With DFT-LDA, we obtain for ZrTi3S8 (R-3m) (pressure: 1.5 GPa) (remark: doubtful) a lowest optical phonon at the zone centre (negative if imaginary) of 63.68 cm⁻¹.
Calculations on Cd2Ga2S5 (P-3m1) with DFT-LDA yield a lowest optical phonon at the zone centre (negative if imaginary) of 39.23 cm⁻¹.
Calculations on Y8Si5C (I-4) (+2.4% biaxial strain parallel to (001)) with PET-OMat-S (machine-learned potential) yield a lowest optical phonon at the zone centre (negative if imaginary) of 44.37 cm⁻¹.
Calculations on Sn3Ge2 (Imm2) with DFT (PBEsol) yield a lowest optical phonon at the zone centre (negative if imaginary) of 34.48 cm⁻¹.
Calculations on LaTaO4 (Cmc21) (-3.6% biaxial strain parallel to (010)) with DFT (PBEsol) yield a lowest optical phonon at the zone centre (negative if imaginary) of 53.38 cm⁻¹, a mean electronic relative permittivity of 5.122 and a long-wavelength refractive index (mean over directions) of 2.263. Experimentally, unstrained LaTaO4 (monoclinic P21/c) has an electronic permittivity of 4.63 (ceramic, 300 K, infrared reflectivity fit).
Calculations on LuSbSe (I4/mmm) (on the lattice of ScSbSe) with DFT (PBEsol) (remark: doubtful: differences from other cells or methods may come from unequal k-meshes, smearings or other settings) yield a lowest optical phonon at the zone centre (negative if imaginary) of 52.77 cm⁻¹.
Calculations on In3GaNSb3 (Pm) with PET-OMat-S (machine-learned potential) yield a lowest optical phonon at the zone centre (negative if imaginary) of 19.80 cm⁻¹.
With r2SCAN meta-GGA, we obtain for MgCd2Se3 (Cmc21) (+1% biaxial strain parallel to (001)) a lowest optical phonon at the zone centre (negative if imaginary) of 39.64 cm⁻¹.